PET-MAD-S 1.6 (machine-learned potential) run on Ga2Al2PSb3 (Pmm2) finished: atomic volume = 26.7 Å³/atom
HSE run on Pt3Al (P-6m2) finished: atomic volume = 14.9 Å³/atom
EAM (force field) run on TaNi5 (F-43m, #216), -1.2% uniaxial strain along [111] finished: atomic volume = 11.8 Å³/atom
HSE run on germania (P21/c, #14) finished: atomic volume = 15.9 Å³/atom; vs observed: GeO2 (P42/mnm): volume = 9.26 Å³/atom (diffraction)